DFT results

ordered In0.5Al0.5P0.25As0.75 [P-4m2, No. 115], -1% (110) biaxial strain by DFT-r2SCAN -> strain energy E_s 1.615 meV/atom, average in-plane stress (σ_xx + σ_yy)/2 (tensile > 0) -1.052 GPa
CuSe [Pmmn] by HSE06+D3(BJ) (remark: without LO-TO splitting) -> highest phonon wavenumber at q = 0 (without LO–TO splitting) 250 cm⁻¹; vs expt.: CuSe (hexagonal CuSe, P63/mmc): highest zone-centre phonon = 262 cm⁻¹ (powder, micro-Raman spectroscopy)
AlCuMo2 [P4/mmm, No. 123] by EAM (force field) (remark: doubtful: the cell is unstable against strain in DFT) -> c11 123.3 GPa, c12 123.7 GPa, c13 85.74 GPa, c33 122.0 GPa, c44 47.65 GPa
NbTaTiC3 [P4mm, No. 99] by DFT-PBEsol -> lowest zone-center optical phonon frequency (negative if imaginary) 94.06 cm⁻¹, ρ_ph(300 K) in the ab plane 19.59 μΩ cm, c-axis resistivity due to electron-phonon scattering at 300 K 18.16 μΩ cm, λ_e-ph 0.629, conduction-electron mean free path at 300 K 5.099 nm
WTe2O8 [P-3m1, No. 164] by r2SCAN+rVV10 (remark: doubtful) -> average nearest-neighbour interatomic distance 1.884 Å, lattice constant c 4.306 Å
SrCl2 [P-3m1, No. 164] by HSE06+D3(BJ) -> calculated min. direct gap 6.467 eV; vs expt.: SrCl2 (Fm-3m): band gap = 7.5 eV
InZnScO4 [Imma, No. 74] by DFT-PBEsol -> lowest zone-center optical phonon frequency (negative if imaginary) 78.32 cm⁻¹, mean electronic dielectric constant ε_∞ 4.574, average lattice thermal conductivity at 300 K 13.43 W m-1 K-1, isotropic average of the lattice thermal conductivity tensor at 300 K in the absence of isotopic disorder 13.52 W m-1 K-1, directionally averaged long-wavelength refractive index 2.139
Cr3Si-type AlMo3 by vdW-DF-cx -> density of states N(E) averaged over approximately E_F ± 0.4 eV 0.432 states/eV per atom
Hg7Cu [Fmmm] by DFT (LDA) -> formation energy 0.1 eV atom⁻¹
Cd3PClI2 [Pm, No. 6] by MACE-MPA-0 (machine-learned potential) -> lowest zone-center optical phonon frequency (negative if imaginary) 29.44 cm⁻¹
NiGe [P213] by HSEsol (remark: doubtful: the average over energy may be far from the value at the Fermi level itself, and can even change the other way) -> density of states N(E) averaged over approximately E_F ± 0.2 eV 0.220 states/eV per atom
TiSiC2 [P-4m2, No. 115] by DFT-PBEsol -> bulk modulus K 189 GPa
AgF [P63/mmc, No. 194], +1.2% (0001) biaxial strain by DFT-HSE06 (remark: doubtful: it relaxed to a cell whose proportions differ from the given one's by over 8%) -> lowest zone-center optical phonon frequency (negative if imaginary) 59.23 cm⁻¹
AgScS2 [P3m1, No. 156] by SevenNet-0 (machine-learned potential) -> Hill-averaged shear modulus G_H 16.45 GPa, aggregate Young's modulus Y (VRH) 45.35 GPa, c11 89.35 GPa, c12 44.49 GPa, c13 49.36 GPa, c33 94.69 GPa
ZrPd2Zn [I4/mmm] by MACE-MPA-0 (machine-learned potential) -> formation energy -0.7 eV atom⁻¹
VTaY2O8 [I-4m2, No. 119] by vdW-DF-C09 (remark: doubtful: it includes the strain energy of another functional's geometry) -> formation energy -3.3 eV atom⁻¹